We ran PW91 on Sn3GeO8 (Pmm2) (remark: doubtful: it includes the strain energy of another functional's geometry) and found that its energy relative to the Immm order is 6.528 meV/atom. We ran PBE on NbLi2SbO6 (R-3, No. 148) and found that its electron effective mass is 0.70 m_e. When Cs2NaBiI6 (Fm-3m) is calculated with HSE06@PBE, the calculated band gap is 2.98 eV. When CSi3 (P3m1, No. 156) (uniaxial strain ε = -1.2% along [0001]) is calculated with GFN1-xTB (tight binding), the density of states within about 0.2 eV of the Fermi level is 0.036 states/eV per atom, the energy relative to the unstrained cell is 1.789 meV/atom and the uniaxial stress, positive in tension is -2.979 GPa. Experiment gives CuFe (alloy, Fm-3m) a formation enthalpy of 25.99 kJ/mol (DSC heat of decomposition into Fe and Cu). We ran PBE on CuFe (R-3m, No. 166) (remark: doubtful: it includes the strain energy of another functional's geometry) and found that its formation energy is 0.17 eV/atom. When Ge2SiN4 (R3m, No. 160) (+3% (11-20) biaxial strain) is calculated with PBEsol, the lattice constant c is 14.39 Å, the density is 5.517 g/cm³, the mean distance to the nearest neighbour is 1.900 Å, the shortest distance from Ge to its first shell of neighbours is 1.898 Å, the longest distance from Ge to its first shell of neighbours is 2.065 Å and the strain normal to the (11-20) plane is -1.022 %. Experimentally, Fe (fcc, Fm-3m) has a saturation moment per atom of 2.5 μB (film, metastable fcc, epitaxial, high-spin, lattice constant 3.65 A). We ran PBEsol on austenite (iron) (remark: not the ground state) and found that its magnetic moment is 0.89 μB/atom. When LiHNb2O6 (R3, No. 146) (P = 6 GPa) is calculated with PBE, the hole mass (harmonic mean over directions) is 1.663 m_e. When Ti2V2Er2Si5 (Ibam, No. 72) is calculated with PBE, the volume is 16.7 Å³/atom. We ran PET-MAD-S 1.6 (machine-learned potential) on Mo3NbSSe7 (P3m1, No. 156) (remark: doubtful: it includes the strain energy of another functional's geometry) and found that its formation energy is -0.80 eV/atom. We ran HSEsol on a two-dimensional crystal of CrBr3 (chromium tribromide) and found that its calculated band gap is 3.23 eV. We ran r2SCAN on TaSrP2Cl (Ima2, No. 46) and found that its density of states within about 0.2 eV of the Fermi level is 0.170 states/eV per atom. We ran PBE on Sb4Bi3Br3 (C2/m, No. 12) and found that its shortest distance from Bi to its first shell of neighbours is 2.838 Å and its longest distance from Bi to its first shell of neighbours is 3.235 Å. We ran PBEsol on In3Sb (Pmm2, No. 25) (-2.4% (100) biaxial strain) (remark: doubtful) and found that its density of states within about 0.2 eV of the Fermi level is 0.513 states/eV per atom, its mean Fermi velocity is 7.954 10⁵ m/s and its energy relative to the unstrained cell is 8.892 meV/atom. When NbPbO3 (Pm-3m, No. 221) (-2.4% (001) biaxial strain) is calculated with PBE, the density of states within about 0.2 eV of the Fermi level is 0.364 states/eV per atom. We ran PBEsol on LuYO3 (P63/mmc, No. 194) (uniaxial strain ε = -2.4% along [0001]) and found that its lattice constant a is 3.657 Å, its lattice constant c is 12.31 Å, its density is 7.264 g/cm³, its mean distance to the nearest neighbour is 2.164 Å, its shortest distance from Lu to its first shell of neighbours is 2.112 Å and its longest distance from Lu to its first shell of neighbours is 2.145 Å.